Crystal & Symmetry & Case & Functional & Remark & Formation enthalpy [eV/atom] & experiment \\
\hline
SnZr2CGe2 & I-4m2 & - & PBE & doubtful: it includes the strain energy of another functional's geometry & 0.01 & - \\
rhombohedral PdCoSi4 & R-3m & - & LDA & - & -0.47 & - \\
orthorhombic Li4BaMgSi2 & Pmm2 & - & MACE-MPA-0 (machine-learned potential) & doubtful: it relaxed to a cell whose proportions differ from the given one's by over 8% & -0.19 & - \\
hexagonal TiAs (titanium monoarsenide) & P63/mmc & P63/mmc starting geometry & LDA & doubtful: it includes the strain energy of another functional's geometry & -1.00 & - \\
Cs2SiF6 & Fm-3m & - & PET-MAD-S 1.6 (machine-learned potential) & - & -3.45 & formation enthalpy -2801 kJ/mol (298 K) \\
rhombohedral Ti5CN4 & R-3m & - & RPBE & - & -1.61 & - \\
GaInSb2 & C2/m & - & SevenNet-0 (machine-learned potential) & - & 0.02 & - \\
hexagonal TiCo & P-6m2 & - & revTPSS & doubtful: it includes the strain energy of another functional's geometry & 0.03 & TiCo (Pm-3m): formation enthalpy -82.6 kJ/mol, or -0.428 eV/atom (298 K, direct synthesis calorimetry) \\